We ran GGA-PBEsol on an iridium substitutional on platinum (4-fold site) in Pd3Pt2NiGe3 (Pm, No. 6) (1-in-8 replacement) and found that its N(E) within ~0.4 eV of EF is 0.304 states/eV per atom.
We ran DFT-LDA on a neutral barium-site vacancy in Cs2BaI4 (C2/m, No. 12) (supercell size: 28 atoms, reference: pure elements) (remark: doubtful: it includes the strain energy of another functional's geometry) and found that its energy of formation is 6.15 eV.
We ran r²SCAN on the (110) surface of Y5InAl4 (P4/mmm) (5.1 Å film) and found that its work function φ is 3.11 eV.
When a cadmium substitutional on aluminum in BaAlBO3F2 (P-62c, No. 190) (1-in-6 replacement) is calculated with SCAN0, the calculated widest gap in the density of states around EF is 6.425 eV, the calculated gap between the highest occupied and lowest unoccupied levels is 0.000 eV, the net spin magnetization integrated over the cell is 1 μ_B and the largest local magnetic moment (spin contribution) is 0.217 μ_B. As measured, undoped BaAlBO3F2 (P-62c) has an optical gap of 7.52 eV (UV absorption edge).
When the (001) surface of PbCdOCl2 (P21/c) (8.9 Å film) is calculated with DFT-LDA, the ionisation energy is 6.83 eV.
We ran r²SCAN on neutral hydrogen at an interstitial site in Sc3SiSe2 (C2/c, No. 15) (simulation box of 36 atoms) and found that its greatest distance moved by any host atom is 0.129 Å.
We ran GGA-PBEsol on a (100)-oriented surface of HfNbAg (P4/nmm, No. 129) (6.8 Å thick layer) and found that its N(E) within ~0.2 eV of EF is 1.105 states/eV per atom.
When ordered Cd0.25Zn0.5Hg0.25Se (I-4, No. 82) is calculated with GGA-PBEsol, the aggregate compressional wave velocity VP is 3.714 km/s, the aggregate shear-wave velocity VS is 1.829 km/s and the Debye temperature derived from elastic moduli is 208.4 K.
We ran GGA-PBEsol on a neutral cobalt-site vacancy (6-fold site) in Ba2Tb2Co4O11 (Pmmm, No. 47) (simulation box of 38 atoms) and found that its N(E) within ~0.4 eV of EF is 1.214 states/eV per atom, its spin polarisation near the Fermi level is -81.17 %, its net spin magnetization integrated over the cell is 33.96 μ_B and its largest local magnetic moment (spin contribution) is 6.019 μ_B.
We ran r²SCAN on a (110)-oriented surface of Gd2AgZn (P4/mmm, No. 123) (7.6 Å thick layer) and found that its N(E) within ~0.2 eV of EF is 0.976 states/eV per atom, its spin polarisation near the Fermi level is 19.46 % and its largest local magnetic moment (spin contribution) is 7.497 μ_B.
We ran r²SCAN+SOC on a (110)-oriented surface of Sc5Sb4S (I4/mmm, No. 139) (5.7 Å thick layer) and found that its N(E) within ~0.2 eV of EF is 0.410 states/eV per atom.
When a tungsten substitutional on germanium in Bi2Ge3O9 (P63/m, No. 176) (1-in-6 replacement) is calculated with r²SCAN (remark: doubtful: it includes the strain energy of another functional's geometry), the energy of substitution is 0.93 eV.